Calculated properties

Sn2SeTe in R-3m; PET-OMat-S (machine-learned potential); V/N: 30.2 Å³/atom
monoclinic MgCdCaO3 in C2/m; r2SCAN; V/N: 14.2 Å³/atom
orthorhombic Cu4Ag2GaSn in Amm2; r2SCAN; V/N: 14.8 Å³/atom
ZrNbP in Pnma; PBEsol; V/N: 16.6 Å³/atom [observed: volume = 17.08 Å³/atom (diffraction)]
orthorhombic Hf2GeN4 in Imma; PET-OMat-S+D3(BJ) (machine-learned potential); V/N: 12.2 Å³/atom
R8 Sn in R-3; MACE-MPA-0 (machine-learned potential) (remark: doubtful); V/N: 32.7 Å³/atom [observed: Sn (I41/amd): volume = 27.05 Å³/atom (diffraction)]
rhombohedral Zr3CN in R3c; PBE; V/N: 15.0 Å³/atom
rhombohedral MgAg in R-3m; r2SCAN; V/N: 17.9 Å³/atom [observed: MgAg (Pm-3m): volume = 18.00 Å³/atom (diffraction)]
rhombohedral MgCdZn3S5 in R3m; PET-OMat-S (machine-learned potential); V/N: 21.9 Å³/atom
cubic LiTbPb in F-43m; MACE-MPA-0 (machine-learned potential); V/N: 24.6 Å³/atom
TaTe4 in P4/mcc; r2SCAN; V/N: 30.3 Å³/atom [observed: TaTe4 (P4cc): volume = 28.89 Å³/atom (diffraction)]
monoclinic NbWSi4 in C2/m; PBE; V/N: 14.2 Å³/atom